DFT results

r2SCAN gives Zn5SeS4 [P3m1] a band gap E_g neglecting spin-orbit coupling (r2SCAN) of 2.17 eV. r2SCAN predicts that silver gold sulfide (Ag3AuS2) [I4132, no. 214] has a band gap E_g neglecting spin-orbit coupling (r2SCAN) of 0.56 eV. r2SCAN gives C2H8N2S2Zn2 [Pbca] a band gap E_g neglecting spin-orbit coupling (r2SCAN) of 3.73 eV. r2SCAN predicts that hcp YH3 [P63cm, no. 185] has a band gap E_g neglecting spin-orbit coupling (r2SCAN) of 0.14 eV. In the lab, YH3 (P63cm) shows an optical gap of 2.66 eV (at room temperature, by optical transmission, on an epitaxial film). r2SCAN predicts that CsAlCl4 [Pnma] has a band gap E_g neglecting spin-orbit coupling (r2SCAN) of 6.33 eV. r2SCAN gives ytterbium iodide (YbI2) [P-3m1, no. 164] a band gap E_g neglecting spin-orbit coupling (r2SCAN) of 0.88 eV. r2SCAN gives lanthanum silver tungsten oxide (LaAgW2O8) [C2/m, no. 12] a band gap E_g neglecting spin-orbit coupling (r2SCAN) of 3.25 eV. r2SCAN predicts that KMoSbO6 [Ima2, no. 46] has a band gap E_g neglecting spin-orbit coupling (r2SCAN) of 2.88 eV. r2SCAN predicts that KLuPo2 [R-3m, no. 166] has a band gap E_g neglecting spin-orbit coupling (r2SCAN) of 1.44 eV. r2SCAN predicts that Ba2MgUO6 [Fm-3m] has a band gap E_g neglecting spin-orbit coupling (r2SCAN) of 2.31 eV. r2SCAN gives strontium yttrium aluminum telluride (Sr2YAlTe5) [Cmc21, no. 36] a band gap E_g neglecting spin-orbit coupling (r2SCAN) of 1.45 eV. r2SCAN predicts that GeAsP [P21, no. 4] has a band gap E_g neglecting spin-orbit coupling (r2SCAN) of 1.12 eV. r2SCAN predicts that potassium silver magnesium chloride (K2Ag2MgCl6) [R-3m, no. 166] has a band gap E_g neglecting spin-orbit coupling (r2SCAN) of 3.23 eV. r2SCAN gives C26H34N2O4S4 [P-1, no. 2] a band gap E_g neglecting spin-orbit coupling (r2SCAN) of 1.10 eV. r2SCAN predicts that PaOTeI [R3m, no. 160] has a band gap E_g neglecting spin-orbit coupling (r2SCAN) of 0.40 eV. r2SCAN gives C16H6O10Ti2 [I4122, no. 98] a band gap E_g neglecting spin-orbit coupling (r2SCAN) of 2.65 eV. r2SCAN gives Ag3SF [P21/c, no. 14] a band gap E_g neglecting spin-orbit coupling (r2SCAN) of 0.41 eV. r2SCAN predicts that strontium cadmium bismuth arsenide (Sr2CdBiAs) [Cmc21, no. 36] has a band gap E_g neglecting spin-orbit coupling (r2SCAN) of 0.64 eV. r2SCAN predicts that C26H38N4O8P2 [P-1, no. 2] has a band gap E_g neglecting spin-orbit coupling (r2SCAN) of 3.07 eV. r2SCAN gives zinc scandium gallium oxide (ZnScGaO4) [R3m, no. 160] a band gap E_g neglecting spin-orbit coupling (r2SCAN) of 2.94 eV. r2SCAN gives sodium tantalum niobium nitride (Na3Ta2NbN6) [C2/m, no. 12] a band gap E_g neglecting spin-orbit coupling (r2SCAN) of 1.50 eV. r2SCAN predicts that LaC2AtO6 [C2/c, no. 15] has a band gap E_g neglecting spin-orbit coupling (r2SCAN) of 3.03 eV. r2SCAN predicts that BaCa2F6 [C2/m] has a band gap E_g neglecting spin-orbit coupling (r2SCAN) of 7.05 eV. r2SCAN predicts that osmium silicide (Os2Si3) [Pbcn, no. 60] has a band gap E_g neglecting spin-orbit coupling (r2SCAN) of 0.95 eV. As measured, Os2Si3 (Pbcn) has a band gap of 2.3 eV (Ru2Si3 type, orthorhombic, 300 K, direct). r2SCAN predicts that rubidium cadmium palladium bromide (Rb2Cd2PdBr8) [C2/m, no. 12] has a band gap E_g neglecting spin-orbit coupling (r2SCAN) of 1.79 eV. r2SCAN gives rubidium lead chloride (RbPb3Cl7) [C2/m, no. 12] a band gap E_g neglecting spin-orbit coupling (r2SCAN) of 3.55 eV. r2SCAN gives C7H13Cl2Mo2NO6 [P-1] a band gap E_g neglecting spin-orbit coupling (r2SCAN) of 2.32 eV. r2SCAN predicts that CaSO4 [I41/a, no. 88] has a band gap E_g neglecting spin-orbit coupling (r2SCAN) of 6.84 eV. r2SCAN gives cesium potassium strontium chloride (CsK2SrCl5) [Immm, no. 71] a band gap E_g neglecting spin-orbit coupling (r2SCAN) of 5.28 eV. r2SCAN gives Ge2ON2 [Cc, no. 9] a band gap E_g neglecting spin-orbit coupling (r2SCAN) of 3.02 eV. r2SCAN predicts that rubidium scandium oxide (Rb2Sc4O7) [P-31m, no. 162] has a band gap E_g neglecting spin-orbit coupling (r2SCAN) of 4.83 eV. r2SCAN gives BaGeB2Se6 [P1, no. 1] a band gap E_g neglecting spin-orbit coupling (r2SCAN) of 2.15 eV.